{"formula": "Ag1 Cr1 O5 Ta1", "sg": "No. 15", "xc": "r2SCAN", "maximum site-projected spin moment [Bohr magnetons]": 1.840}
{"formula": "Ca3 Cr1 O6 Sr1", "sg": "No. 15", "xc": "PBE+U", "E_f [eV per atom]": -2.92}
{"formula": "Al4P3As", "sg": "Amm2", "xc": "GFN1-xTB (tight binding)", "bulk modulus K [GPa]": 70}
{"formula": "Sn2ZnO3", "sg": "Cmm2", "xc": "SevenNet-0 (machine-learned potential)", "remark": "doubtful: it relaxed to a cell whose proportions differ from the given one's by over 8%", "average volume per atom [A^3/atom]": 21.2}
{"formula": "Be2 Cr1 O4", "sg": "No. 55", "xc": "PBE+U", "unit-cell edge length a [Å]": 4.548, "lattice constant b [Å]": 10.33, "lattice parameter c [Å]": 2.812}
{"formula": "Mg1 O6 Sn2 Zn1", "sg": "No. 146", "case": "-1% biaxial strain parallel to (0001)", "xc": "PBEsol", "average volume per atom [A^3/atom]": 11.3}
{"formula": "Al1 As3 B2", "sg": "No. 164", "case": "under an applied pressure of 1.5 GPa", "xc": "PBEsol+D3(BJ)", "density of electronic states g(E) within roughly 0.4 eV on either side of the Fermi level [states/eV per atom]": 0.329}
{"formula": "B4 Ir6 La1 Lu1", "sg": "No. 191", "xc": "PBEsol", "E_f [eV per atom]": -0.64}
{"formula": "In2 Li1 Rh1", "sg": "No. 225", "xc": "PET-MAD-S 1.6 (machine-learned potential)", "G_Hill [GPa]": 39.17, "E_Hill [GPa]": 103.4, "C11 [GPa]": 116.3, "C12 [GPa]": 85.14, "C44 [GPa]": 71.30, "isotropic Poisson ratio (VRH)": 0.320}
{"formula": "Ag1 Cu1 In2 Se4", "sg": "No. 39", "xc": "PBEsol+D3(BJ)", "remark": "doubtful: it includes the strain energy of another functional's geometry", "E_f [eV per atom]": -0.24}
{"formula": "Fe2 Ni1 Zn1", "sg": "No. 123", "xc": "PBEsol", "average volume per atom [A^3/atom]": 11.4}
{"formula": "HfTiO4", "sg": "I41md", "case": "at 15 GPa", "xc": "r2SCAN", "calculated smallest valence-to-conduction band gap at the same k-point [eV]": 3.073}
{"formula": "WC-type NbN", "case": "under an applied pressure of 6 GPa", "xc": "PBE", "average volume per atom [A^3/atom]": 10.7, "experimental value": "NbN (P-6m2) at ambient pressure: volume 10.44 Å³/atom (diffraction)"}
{"formula": "HgSbSeS2", "case": "sheet, +1.6% biaxial strain in its plane", "xc": "PBEsol", "EA [eV]": 4.83}
{"formula": "RbC8", "sg": "Fddd", "case": "-0.75% uniaxial strain along [010]", "xc": "r2SCAN", "strain-induced change in total energy [meV/atom]": 1.402, "σ_uniaxial (tensile > 0) [GPa]": -4.518}
{"formula": "portlandite CaH2O2", "case": "+4.5% biaxial strain parallel to (0001)", "xc": "r2SCAN+D4", "average volume per atom [A^3/atom]": 11.3, "experimental value": "unstrained CaH2O2 (P-3m1): volume 10.97 Å³/atom (298 K, diffraction)"}
{"formula": "Ga1 N8 Sc1 Y6", "sg": "No. 12", "case": "+0.5% [001] uniaxial strain", "xc": "PBE", "effective mass of electrons [m_e]": 0.22}
{"formula": "ZrNbN2", "sg": "P4/mmm", "case": "-3% uniaxial strain along [110]", "xc": "PET-OMat-S (machine-learned potential)", "strain-induced change in total energy [meV/atom]": 17.52, "σ_uniaxial (tensile > 0) [GPa]": -17.09}
{"formula": "Al5 Ga1 P6", "sg": "No. 8", "case": "-2.4% [010] uniaxial strain", "xc": "LDA", "hole effective mass (harmonic mean over directions) [m_e]": 0.306}
{"formula": "AuSbS2", "sg": "P4mm", "case": "+1.2% uniaxial strain along [110]", "xc": "PBE+D3(BJ)", "density of electronic states g(E) within roughly 0.2 eV on either side of the Fermi level [states/eV per atom]": 0.230, "mean Fermi speed [10⁵ m/s]": 10.48, "strain-induced change in total energy [meV/atom]": 1.233, "σ_uniaxial (tensile > 0) [GPa]": 1.540}
{"formula": "C5 Si3 W2", "sg": "No. 119", "case": "-3% biaxial strain parallel to (001)", "xc": "r2SCAN", "remark": "doubtful: the average over energy may be far from the value at the Fermi level itself, and can even change the other way", "density of electronic states g(E) within roughly 0.2 eV on either side of the Fermi level [states/eV per atom]": 0.380}
{"formula": "O8 Ru3 Ti1", "sg": "No. 71", "case": "+0.8% biaxial strain parallel to (001)", "xc": "revPBE", "density of electronic states g(E) within roughly 0.4 eV on either side of the Fermi level [states/eV per atom]": 0.678}
{"formula": "O6 Se1 W1", "sg": "No. 123", "xc": "PET-OMAD-S (machine-learned potential)", "remark": "without LO-TO splitting", "maximum zone-center phonon frequency (no LO-TO splitting) [cm-1]": 784}
{"formula": "Se5 V2", "sg": "No. 139", "xc": "revPBE", "density of electronic states g(E) within roughly 0.2 eV on either side of the Fermi level [states/eV per atom]": 0.794}
{"formula": "TaWS4", "case": "sheet, +1.5% uniaxial strain in its plane, at right angles to a shortest lattice vector, other dimensions held", "xc": "PBEsol", "workfunction [eV]": 5.89}
{"formula": "Ag3 Cu3 Sn2", "sg": "No. 6", "xc": "PBE", "d_min(Sn–first shell) [Å]": 2.786, "largest Sn–ligand distance in the first coordination shell [Å]": 3.091}
{"formula": "HfZr3N4", "sg": "Cmmm", "xc": "r2SCAN", "density of electronic states g(E) within roughly 0.2 eV on either side of the Fermi level [states/eV per atom]": 0.317}
{"formula": "Li2NbPO6", "sg": "R3", "case": "on the lattice of Li2NbSbO6", "xc": "PBE0@PBE", "calculated energy gap [eV]": 4.84}
{"formula": "Ag1 Se1 Tl1", "sg": "No. 62", "case": "at the lattice parameters of AgTlTe", "xc": "PBEsol", "calculated energy gap [eV]": 0.00}
{"formula": "C2 Mo3 N2 Nb1", "sg": "No. 156", "case": "+2.4% biaxial strain parallel to (0001)", "xc": "r2SCAN", "density of electronic states g(E) within roughly 0.2 eV on either side of the Fermi level [states/eV per atom]": 0.288, "strain-induced change in total energy [meV/atom]": 25.88, "direction-averaged in-plane stress σip (positive for tension) [GPa]": 15.40}
{"formula": "GaAl2BN4", "sg": "I-4", "xc": "PBE0@PBE", "calculated energy gap [eV]": 4.98}
{"formula": "Ag2FBr", "sg": "R-3m", "xc": "PET-MAD-S 1.6 (machine-learned potential)", "average volume per atom [A^3/atom]": 18.8}